InTa3N6 [Pna21]
functional: r²SCAN
calculated band gap: 1.9 eV

SnCu3O4 [P1, No. 1]
functional: r2SCAN+rVV10
calculated band gap: 0.0 eV

K4SrCr3O12 [P-3]
functional: HSE
calculated band gap: 4.6 eV

HfMnNiZn2Ge4 [Cmcm]
functional: r²SCAN
calculated band gap: 0.0 eV

TiBi2 [I4/mcm]
functional: r2SCAN+rVV10
calculated band gap: 0.0 eV

PtSr3N2S2 [Cm, No. 8]
functional: r²SCAN
calculated band gap: 0.0 eV

CuAuCrO5 [Pbcm]
functional: r2SCAN+U
calculated band gap: 1.3 eV

Cr2Se2S [C2/c, No. 15]
functional: HSE
calculated band gap: 0.7 eV

CaMg2Ga2N4 [Cm]
functional: HSE
calculated band gap: 2.9 eV

CdSrCs2I6 [P21/c, No. 14]
functional: HSE
calculated band gap: 3.4 eV

PbHgCs2 [Cmcm, No. 63]
functional: HSE
calculated band gap: 0.7 eV

HfBaSe3 [Pnma, No. 62]
functional: G0W0 with spin-orbit coupling
calculated band gap: 1.4 eV

PbF2 [I41/amd]
functional: r²SCAN
calculated band gap: 4.4 eV
observed: PbF2 (Fm-3m): band gap = 5.84 eV (298 K, reflectance)

In3As5O12 [I-43m, No. 217]
functional: HSE
calculated band gap: 3.8 eV

HfFe [Pm-3m]
functional: r²SCAN
calculated band gap: 0.0 eV

Bi2Ba2OSe4 [Pnma, No. 62]
functional: r²SCAN
calculated band gap: 1.6 eV

IrCo2Mn [I-4m2, No. 119]
functional: r²SCAN
calculated band gap: 0.0 eV

MgCdZnO3 [Cmc21]
functional: r²SCAN
calculated band gap: 0.5 eV

Al5N6 [Imm2, No. 44]
functional: GW (G₀W₀@HSE06)
calculated band gap: 2.7 eV

Ga4Fe2Zn3Te12 [I-42m, No. 121]
functional: HSE
calculated band gap: 1.2 eV

BiAgO3 [R-3, No. 148]
functional: HSE
calculated band gap: 0.0 eV
observed: optical gap = 0.87 eV (diffuse reflectance)

ZrGa2O5 [Cmcm, No. 63]
functional: r²SCAN
calculated band gap: 4.2 eV

TcTaLaO6 [C2/m, No. 12]
functional: HSE
calculated band gap: 2.9 eV

MgZnSnSiAs4 [I-4]
functional: HSE
calculated band gap: 1.6 eV

Eu2Si [Pnma]
functional: HSE
calculated band gap: 0.0 eV

Fe3(HPO4)(H2PO4)(OH)6·6H2O [P1, No. 1]
functional: r2SCAN+U+rVV10
calculated band gap: 2.5 eV

Y2Ca2O5 [P21/m, No. 11]
functional: r²SCAN
calculated band gap: 3.7 eV

Ga2Cr [P4/mmm, No. 123]
functional: r²SCAN
calculated band gap: 0.0 eV

Mg2CaAs2 [P-3m1, No. 164]
functional: HSE
calculated band gap: 1.9 eV

Mn3BaSe4 [P3121, No. 152]
functional: r²SCAN
calculated band gap: 2.2 eV

MgC2 [P42/mnm]
functional: r²SCAN
calculated band gap: 2.9 eV

CsBiMn4Te3 [Amm2]
functional: HSE
calculated band gap: 2.0 eV